{"formula": "chalcopyrite zinc tin diarsenide", "case": "biaxially strained by +0.75% in the (001) plane", "xc": "r²SCAN", "average volume per atom [Å^3/atom]": 25.5, "measured": "unstrained ZnSnAs2 (I-42d): volume = 25.04 Å³/atom (diffraction)"}
{"formula": "tetragonal ZnTaNi2", "sg": "P4/mmm", "xc": "HSE", "lowest zone-center optical phonon frequency (negative if imaginary) [cm⁻¹]": 123.7}
{"formula": "tetragonal Sb2Al2NAs3", "sg": "P-4m2", "xc": "GGA-PBEsol", "density of states within about 0.2 eV of the Fermi energy [states/eV per atom]": 0.409}
{"formula": "PtAuO2", "sg": "P2/m", "xc": "GGA-PBEsol", "Debye temperature ΘD from the average sound velocity [K]": 211.6}
{"formula": "tetragonal GdCo2Ge2", "sg": "I4/mmm", "case": "sheared by +1.5% between the [001] and [100] axes", "xc": "MACE-MPA-0 (machine-learned potential)", "elastic strain energy [meV/atom]": 0.909, "shear stress [GPa]": 1.201}
{"formula": "orthorhombic Li2CdGeSe2Te2", "sg": "Ama2", "xc": "LDA", "remark": "doubtful: it includes the strain energy of another functional's geometry", "energy relative to the Fmm2 ordering [meV/atom]": 97.08}
{"formula": "monoclinic BaSrTl4Te4", "sg": "P2/m", "xc": "revM06", "computed Eg^dir [eV]": 3.202}
{"formula": "CrPt5", "sg": "Pm", "case": "+2.4% uniaxial strain along [010]", "xc": "r²SCAN", "density of states within about 0.4 eV of the Fermi energy [states/eV per atom]": 1.086, "max. atomic spin moment ms [μB]": 3.161}